How well do first-principles methods describe geigerite Mn5(HAsO4)2(AsO4)2·10H2O?

Volume
- calculated, r²SCAN+U: 9.77 Å³/atom
- experiment: 9.83 Å³/atom (diffraction)

Density
- calculated, r²SCAN+U: 3.02 g/cm³
- experiment: 3 g/cm³ (geigerite, calculated from X-ray cell)